According to SevenNet-l3i5 (machine-learned potential), the lutetium aluminum niobium oxide Lu4AlNbO10 in Cc, #9 has a volume of 14.2 Å³ per atom.
According to PBEsol, intermetallic TiMoAl6 in Cmmm, #65 has a volume of 15.1 Å³ per atom.
According to PBEsol, GeSi5N8 in Pm, #6 (+2.4% uniaxial strain parallel to [001]) has a volume of 10.9 Å³ per atom.
According to MACE-MPA-0 (machine-learned potential), PbB2CGe in Ima2 (at 12 GPa) has a volume of 13.4 Å³ per atom.
At the PET-OMat-S (machine-learned potential) level, HfZrTiN3 in P3m1 (-1.5% biaxial strain in the (0001) plane) shows a volume of 11.0 Å³ per atom.
According to MACE-MPA-0 (machine-learned potential), the magnesium indium aluminum oxide MgInAlO4 in R3m, #160 (ε_biax = -0.8% in the (0001) plane) has a volume of 11.4 Å³ per atom.
At the PBEsol level, intermetallic NbSn2 in Fddd, #70 shows a volume of 21.9 Å³ per atom. In the lab, it shows a volume of 22.12 Å³/atom (diffraction).
At the PET-OMat-S (machine-learned potential) level, BaPbO2S in P4/mmm, #123 shows a volume of 20.7 Å³ per atom.
According to SevenNet-l3i5 (machine-learned potential), the barium zirconium titanium selenide Ba3ZrTi2Se9 in P4mm, #99 has a volume of 27.7 Å³ per atom.
At the PBE level, wurtzite AlN in P63mc shows a volume of 10.6 Å³ per atom. As measured, AlN (P63mc) has a volume of 10.43 Å³/atom (diffraction).
At the r²SCAN+rVV10 level, NbSSe in R3m, #160 shows a volume of 21.0 Å³ per atom.
According to RPBE, the zirconium titanium sulfide ZrTiS4 in P-4m2, #115 (under 6 GPa pressure) has a volume of 18.9 Å³ per atom.